crystal; space group; case; theory; atomic volume [A^3/atom]; lab value
Li2CdGeSe2Te2; Fmm2; -; HSE06; 28; -
rhombohedral Ti₃Mo₂; R3̄m; (0001)-plane biaxial strain: -1%; PBEsol; 16; -
CrCo2Zn; Fm-3m; -; r²SCAN; 11; -
MnCoNiTl; F-43m; -; PBEsol; 14; -
monoclinic SnGe₃Se₂Te₂; Cm; -; r²SCAN; 27; -
orthorhombic In₄Sn₃Pb; C222; -; HISS; 27; -
CdHg2MgTe4; I-4; -; CAM-B3LYP; 35; -
orthorhombic CdP₂; Pna2₁; uniaxial [010] strain of -0.5%; PET-OMat-S+D3(BJ) (machine-learned potential); 23; unstrained CdP2 (Pna21): volume = 23.07 Å³/atom (diffraction)
K2PbBiSb; Ima2; -; HSE06; 43; -
trigonal V₄Ga₂CN; P3̄m1; -; PET-MAD-S 1.6 (machine-learned potential); 12; -
Ta3Nb4; I4/mmm; -; PBEsol; 18; -
YAl2; P6/mmm; +1% biaxial strain in the (0001) plane; r²SCAN; 21; -